DFT results

Task: estimate the r2SCAN result for a strontium dopant on a potassium site (SrK) in K₂CoS₂ in Ibam (1 out of 12) (remark: not the ground state).
Answer: substitution energy -1.19 eV

Q: What does mTASK give for the (100) surface of AcZnAsO in P4/nmm (6.2 Å film)?
A: The theoretical bandgap is 1.47 eV.

Task: estimate the rev-vdW-DF2 result for Se₄TeO in C2.
Answer: mass per unit volume 4.928 g cm⁻³, unit-cell edge length a 9.430 Å, lattice constant b 9.497 Å and β (conventional cell) 93.58 deg

Task: estimate the PBEsol result for the (010) surface plane of monoclinic double perovskite Sr₂ScNbO₆ (t_film = 8.5 Å).
Answer: IP 5.96 eV

Q: What does HSEsol give for the (010) surface plane of monoclinic TbHO₂ (t_film = 3.6 Å)?
A: The E_vac − E_CBM is 1.15 eV.

Q: What does AM05 give for the (100) surface plane of Sc₂Zn₂Al in P4/mbm (t_film = 13.4 Å)?
A: The DOS near EF (about ±0.2 eV) is 0.791 states/eV per atom.

Q: What does LDA give for TiCo₂Al in Imm2 (remark: doubtful: it includes the strain energy of another functional's geometry)?
A: The enthalpy of formation is -0.50 eV per atom.
Measurements on TiCo2Al (Fm-3m) find a formation enthalpy of -220 kJ/mol, or -0.57 eV/atom (powder, 298 K, high-temperature direct synthesis calorimetry).

Task: estimate the AM05 result for the (010) surface plane of Y₄N₂S₂Se in C2/m (t_film = 7.6 Å) (remark: doubtful: it includes the strain energy of another functional's geometry).
Answer: E_surf 1.15 J/m2

Task: estimate the SevenNet-0 (machine-learned potential) result for MgV₂Ir₃ in P4/mmm.
Answer: lowest zone-center optical phonon frequency (negative if imaginary) 62.06 1/cm

Q: What does HSE06 give for YMn2B2 in I4/mmm?
A: The DOS near EF (about ±0.4 eV) is 0.303 states/eV per atom, the spin polarization P close to the Fermi level is -12.69 % and the largest local spin magnetic moment μ_spin is 2.696 μ_B.

Task: estimate the MS-B86bl result for a selenium dopant on a sulfur site (SeS) (4-fold site) in Rh₃S₈ in R-3 (1 out of 24) (remark: doubtful: it includes the strain energy of another functional's geometry).
Answer: substitution energy -0.01 eV

Task: estimate the HSE06 result for alpha-W.
Answer: K0 332 GPa
Measurements on W (Im-3m) find a bulk modulus of 307 GPa.

Q: What does PBEsol give for the (10-10) surface plane of Fe₂Co₃Ge in P-3m1 (t_film = 3.4 Å)?
A: The largest local spin magnetic moment μ_spin is 2.907 μ_B.

Task: estimate the PBEsol result for Cd substituting for Mn in MnAl6 in Cmcm (1 in 6).
Answer: substitution energy 3.07 eV

Q: What does PBEsol give for Pb₄CdS₅ in I4?
A: The volume per atom is 24.6 A^3/atom.

Task: estimate the HSE06 result for V substituting for Mg (3-fold site) in Mg3BN3 in P63/mmc (1 in 24).
Answer: theoretical widest gap in the density of states around EF 1.425 eV, theoretical energy separation between the highest filled and lowest empty states 0.968 eV, M_tot per cell 3 μ_B and largest local spin magnetic moment μ_spin 2.003 μ_B

Q: What does PET-OMat-S (machine-learned potential) give for La₃LuCo₂Sn₅ in Cm?
A: The S-wave velocity of the polycrystalline material is 1.961 km/s and the Debye temperature (elastic) is 221.8 K.

Task: estimate the PBEsol+U result for SrCuCo₂F₈ in Cmmm.
Answer: net magnetic moment μ 0.58 Bohr magnetons per atom

Task: estimate the optB88-vdW result for a two-dimensional (2D) nanosheet of Hf₃Se₂ in I4/mmm (1L) (remark: doubtful).
Answer: WF 4.23 eV

Q: What does PBEsol give for a magnesium dopant on a silicon site (MgSi) in hafnon (HfSiO₄) (1 out of 6)?
A: The M_tot per cell is 1.999 μ_B and the largest local spin magnetic moment μ_spin is 0.251 μ_B.

Task: estimate the vdW-DF-C09 result for the (110) surface of Co4Ni in I4/m (3.9 Å film) (remark: doubtful: it includes the strain energy of another functional's geometry).
Answer: E_surf 3.67 J/m2

Task: estimate the PBEsol result for the (100) surface plane of Zn₃SSeTe in Imm2 (t_film = 4.0 Å).
Answer: E_vac − E_CBM 3.30 eV

Task: estimate the PBEsol result for LaInAl in P-6m2 (remark: without LO-TO splitting).
Answer: ω_max(Γ) 272 1/cm

Q: What does r2SCAN+D3(BJ)-ATM give for the (11-20) surface plane of AlGeO₃ in P-31m (t_film = 9.7 Å)?
A: The IP is 7.77 eV.

Task: estimate the PBEsol result for a neutral iron antisite on the germanium site (FeGe) in ordered LaFeGe₀.₅Si₀.₅ in P4mm (24-atom supercell, elemental reference states).
Answer: formation enthalpy 2.47 eV

Task: estimate the r2SCAN result for neutral interstitial boron (Bᵢ) in Ag₂Zn₃Al₂ in C2/m (28-atom supercell, elemental reference states).
Answer: formation enthalpy 1.59 eV

Task: estimate the r2SCAN+SOC result for the (101) surface plane of Au₅Ag₄Zn in P4/mmm (t_film = 11.4 Å) (remark: doubtful).
Answer: DOS near EF (about ±0.2 eV) 0.309 states/eV per atom

Q: What does BLYP give for the (001) surface of TaTi2O6 in P42/mnm (4.5 Å film)?
A: The largest local spin magnetic moment μ_spin is 0.466 μ_B.

Q: What does PBEsol give for a selenium dopant on a sulfur site (SeS) (site 3 of 4) in Cd₅HgS₄Te₂ in P1 (1 out of 16)?
A: The substitution energy is 0.09 eV.

Q: What does r2SCAN give for the (100) surface plane of Rb₂TiCl₄Br₂ in I4/mmm (t_film = 14.3 Å)?
A: The E_surf is 0.11 J/m2.

Task: estimate the PBEsol result for BaMg2S3 in Immm.
Answer: lowest zone-center optical phonon frequency (negative if imaginary) 70.59 1/cm

Q: What does HSE06 give for a neutral gallium-site vacancy (VGa) (site 3 of 3) in Ga₅AlN₅As in P3 (36-atom supercell, elemental reference states) (remark: doubtful: it includes the strain energy of another functional's geometry)?
A: The formation enthalpy is 7.37 eV.